DFT results

BiLi2NbO6 (R-3, No. 148) was studied in DFT (PBE), where its computed band gap equals 1.5 eV. Within PBE0, WMoSi4 (P2) (remark: doubtful: the step to a band edge, which was taken from another method's bands, may not hold here) is found to have a computed band gap of 1.0 eV. Within PBE+D3(BJ), rutile O2Sn (P42/mnm, No. 136) is found to have a computed band gap of 0.4 eV. Experiment gives it a band gap of 3.5 eV (n-type electrode). A 2D form of OSn (strained +0.5% along both in-plane axes) was studied in hybrid DFT (HSE06), where its computed band gap equals 3.2 eV. BiS2Tl (R-3m, No. 166) was studied in HSE06@PBE, where its computed band gap equals 0.9 eV. In experiments on BiS2Tl (R-3m), the band gap is 0.4 eV. Ti4PdPt3Sn4 (P-43m) was studied in WC, where its computed band gap equals 0.8 eV. Within PBE+D3(BJ), GeMg2N4Si (P21, No. 4) is found to have a computed band gap of 3.7 eV. Within r²SCAN+rVV10, AlIn2O6Sc (P-6m2, No. 187) is found to have a computed band gap of 2.9 eV. Within DFT (r2SCAN), Ba3ZrHf2O9 (P4/mmm) is found to have a computed band gap of 3.9 eV. Within hybrid DFT (HSE06), beta-ClCs (+1% [110] uniaxial strain) is found to have a computed band gap of 6.3 eV. Experimentally, unstrained ClCs (Pm-3m) has a band gap of 8.1 eV. Al2BN4Sc (Pm, No. 6) was studied in PBE0, where its computed band gap equals 5.1 eV. Within HSE06@PBE, CdZn2S2Se (P3m1) (-2.4% biaxial strain in the (0001) plane) is found to have a computed band gap of 1.5 eV. Al2O7Sn2 (C2/m, No. 12) was studied in vdW-DF-C09 (remark: doubtful: it relaxed to a cell whose proportions differ from the given one's by over 8%), where its computed band gap equals 1.5 eV. Within PW91, CoCuIn2 (P-6m2, No. 187) (under an applied pressure of 6 GPa) is found to have a computed band gap of 0.0 eV. Within BLYP, KO3Ta (Pm-3m, No. 221) is found to have a computed band gap of 2.0 eV. In the lab, it shows a band gap of 3.4 eV. GaI3O9 (P63, No. 173) was studied in DFT (PBE), where its computed band gap equals 3.3 eV. Experiment gives it an optical gap of 3.94 eV (at an unstated temperature, by optical measurement). S6SnTa3 (P63/mcm, No. 193) ((11-20) plane strained biaxially by +2%) was studied in DFT (PBEsol), where its computed band gap equals 0.0 eV. As2Cd3I2Mn (P3m1, No. 156) (+1% [1-100] uniaxial strain) was studied in DFT (PBE), where its computed band gap equals 0.0 eV. Within DFT-LDA, a sheet of TiSnSe4 (-1.5% biaxial strain in its plane) is found to have a computed band gap of 0.0 eV. Al3P2As (P3m1) was studied in GW (G0W0 from LDA), where its computed band gap equals 1.8 eV. AlGaInP3 (Cm, No. 8) (-4.5% [010] uniaxial strain) was studied in GW (G0W0 from PBE), where its computed band gap equals 1.8 eV. fergusonite NbO4Y (C2/c, No. 15) (+2.25% [001] uniaxial strain) was studied in vdW-DF (remark: doubtful: this method may have relaxed the cell to another structure than the given one), where its computed band gap equals 3.6 eV. In the lab, unstrained NbO4Y (monoclinic fergusonite, C2/c) shows a band gap of 4.55 eV (powder, UV-vis diffuse reflectance). cadmoselite (CdSe) ((11-20) plane strained biaxially by +1.6%) was studied in HSE06@PBE, where its computed band gap equals 1.3 eV. Experimentally, unstrained CdSe (P63mc) has a band gap of 1.74 eV (300 K). Within PBE0, K2Te3 (Pnma, No. 62) (remark: doubtful: the k-points may have missed a band edge, or a crossing of bands) is found to have a computed band gap of 2.1 eV. wurtzite BeTe was studied in GW (G0W0 from PBE), where its computed band gap equals 3.1 eV. Experiment gives BeTe (F-43m) a band gap of 2.8 eV. AlInN3Sc (P3m1, No. 156) was studied in GW (G0W0 from PBE), where its computed band gap equals 2.8 eV. P4Zn (P21/c, No. 14) was studied in hybrid DFT (HSE06), where its computed band gap equals 0.7 eV. Pb4S2SeTe (R3m, No. 160) was studied in DFT (PBE), where its computed band gap equals 0.5 eV. wurtzite InSb (P63mc, No. 186) was studied in DFT-LDA, where its computed band gap equals 0.0 eV. Experiment gives InSb (zincblende, F-43m) a band gap of 0.18 eV (298 K). O6Sn2TiZr (P4/mmm, No. 123) was studied in HSEsol, where its computed band gap equals 2.1 eV. Within HSE06@PBE, hexagonal LiO (-0.8% [11-20] uniaxial strain) is found to have a computed band gap of 4.2 eV. Experimentally, unstrained LiO (P63/mmc) has an optical gap of 3.0 eV (powder, 295 K, UV/Vis diffuse reflectance). Within LDA (VWN), a 2D form of Se2Sn is found to have a computed band gap of 0.7 eV.